* D022 Al3V in I4/mmm, no. 139, at 12 GPa: PBEsol (remark: doubtful) density of electronic states g(E) within roughly 0.2 eV on either side of the Fermi level 0.179 states/eV per atom
* cubic intermetallic Mo3Ag in Pm-3m, no. 221, in the Mo3Ni lattice: LDA density of electronic states g(E) within roughly 0.2 eV on either side of the Fermi level 0.539 states/eV per atom, mean Fermi speed 7.078 10⁵ m/s
* cubic Ag3OI in Pm-3m, no. 221: WC density of electronic states g(E) within roughly 0.2 eV on either side of the Fermi level 0.279 states/eV per atom
* orthorhombic intermetallic ZnCu in Pmma, no. 51, in the AlCu lattice: LDA density of electronic states g(E) within roughly 0.2 eV on either side of the Fermi level 0.288 states/eV per atom
* LaAuSn in P63mc, on the lattice of LaAuGe: RPBE (remark: doubtful) density of electronic states g(E) within roughly 0.2 eV on either side of the Fermi level 0.311 states/eV per atom
* cubic intermetallic ScCu in Pm-3m, no. 221, in the ScAu lattice: WC density of electronic states g(E) within roughly 0.2 eV on either side of the Fermi level 0.768 states/eV per atom, mean Fermi speed 4.442 10⁵ m/s
* rock-salt TiN in Fm-3m, at 4.5 GPa: PBE density of electronic states g(E) within roughly 0.2 eV on either side of the Fermi level 0.417 states/eV per atom, mean Fermi speed 7.106 10⁵ m/s
* rock-salt YS in Fm-3m, no. 225, biaxial ε_∥ = +1.6%, (001) plane: r2SCAN density of electronic states g(E) within roughly 0.2 eV on either side of the Fermi level 0.451 states/eV per atom, mean Fermi speed 8.773 10⁵ m/s, Drude plasma energy ħω_p averaged over directions 6.724 eV, ab-plane unscreened plasma frequency 6.655 eV, intraband plasma frequency ω_p (E ∥ c) 6.859 eV, direction-averaged ρλ 10.16 10⁻¹⁶ Ω m²
* NaCl-type LaS: PBE density of electronic states g(E) within roughly 0.2 eV on either side of the Fermi level 0.574 states/eV per atom, mean Fermi speed 7.034 10⁵ m/s, Drude plasma energy ħω_p averaged over directions 5.725 eV, direction-averaged ρλ 11.39 10⁻¹⁶ Ω m²
* rhombohedral calcium nitride (Ca2N) in R-3m, no. 166, biaxial ε_∥ = +0.75%, (0001) plane: PBEsol density of electronic states g(E) within roughly 0.2 eV on either side of the Fermi level 0.306 states/eV per atom, mean Fermi speed 4.527 10⁵ m/s, Drude plasma energy ħω_p averaged over directions 2.665 eV, ab-plane unscreened plasma frequency 3.195 eV, intraband plasma frequency ω_p (E ∥ c) 0.939 eV, direction-averaged ρλ 31.67 10⁻¹⁶ Ω m²; vs experiment: unstrained Ca2N (R-3m): plasma energy = 2.78 eV (Drude-Lorentz fit to reflectivity)
* HfWSi in P3m1: PBE density of electronic states g(E) within roughly 0.2 eV on either side of the Fermi level 0.492 states/eV per atom, mean Fermi speed 3.254 10⁵ m/s
* orthorhombic intermetallic TaW2Nb in Pmmm, no. 47, in the TaW2Mo lattice: PBEsol density of electronic states g(E) within roughly 0.2 eV on either side of the Fermi level 0.619 states/eV per atom, mean Fermi speed 7.344 10⁵ m/s